Computed values

Task: estimate the PET-OMAD-S (machine-learned potential) result for BeMg4Se5 (I-4) (remark: without LO-TO splitting).
Answer: maximum zone-center phonon frequency (no LO-TO splitting) 445 cm-1

Task: estimate the PBEsol result for MoWTi2C4 (C2/m) (remark: without LO-TO splitting).
Answer: maximum zone-center phonon frequency (no LO-TO splitting) 727 cm-1

Q: What does MACE-MPA-0 (machine-learned potential) give for SrPtSn (P213) (remark: without LO-TO splitting)?
A: The maximum zone-center phonon frequency (no LO-TO splitting) is 181 cm-1.

Task: estimate the SOGGA result for Cs4MgCdSn2 (C2/m) (remark: without LO-TO splitting).
Answer: maximum zone-center phonon frequency (no LO-TO splitting) 287 cm-1

Q: What does SevenNet-0 (machine-learned potential) give for Ni5VAs (P4/mmm) (remark: without LO-TO splitting)?
A: The maximum zone-center phonon frequency (no LO-TO splitting) is 277 cm-1.

Task: estimate the PET-MAD-S 1.6 (machine-learned potential) result for In6P3NSb2 (P3m1) (remark: without LO-TO splitting).
Answer: maximum zone-center phonon frequency (no LO-TO splitting) 523 cm-1

Task: estimate the PBEsol result for Ru3LiC (Pm-3m) (remark: without LO-TO splitting).
Answer: maximum zone-center phonon frequency (no LO-TO splitting) 569 cm-1

Task: estimate the MACE-MPA-0 (machine-learned potential) result for TiNi3 (P21/m) (remark: without LO-TO splitting).
Answer: maximum zone-center phonon frequency (no LO-TO splitting) 242 cm-1

Task: estimate the WC result for AlY3Mg2 (P-3m1) (remark: without LO-TO splitting).
Answer: maximum zone-center phonon frequency (no LO-TO splitting) 245 cm-1

Q: What does PET-OMat-S (machine-learned potential) give for RuCo2CuAl4 (I4/mmm) (remark: without LO-TO splitting)?
A: The maximum zone-center phonon frequency (no LO-TO splitting) is 374 cm-1.

Task: estimate the LDA result for CS2 (P42/mnm) (at 0.5 GPa) (remark: without LO-TO splitting).
Answer: maximum zone-center phonon frequency (no LO-TO splitting) 1526 cm-1
Experiment gives CS2 (Cmce) at ambient pressure a highest zone-centre phonon of 1530 cm⁻¹ (ATR infrared).

Task: estimate the HSE06 result for Bi2CuAgBa (P4/nmm) (remark: without LO-TO splitting).
Answer: maximum zone-center phonon frequency (no LO-TO splitting) 152 cm-1

Task: estimate the PET-OMat-S (machine-learned potential) result for V2NbZrN4 (P4/mmm) (remark: without LO-TO splitting).
Answer: maximum zone-center phonon frequency (no LO-TO splitting) 615 cm-1

Task: estimate the PET-OMat-S (machine-learned potential) result for Ga5IrLa (P4/mmm) (remark: without LO-TO splitting).
Answer: maximum zone-center phonon frequency (no LO-TO splitting) 212 cm-1

Task: estimate the SevenNet-l3i5 (machine-learned potential) result for Pd3Fe5Pt2 (P2/m) (remark: without LO-TO splitting).
Answer: maximum zone-center phonon frequency (no LO-TO splitting) 249 cm-1

Q: What does PET-OMAD-S (machine-learned potential) give for Cd2Mg3S3Se2 (Imm2) (remark: without LO-TO splitting)?
A: The maximum zone-center phonon frequency (no LO-TO splitting) is 365 cm-1.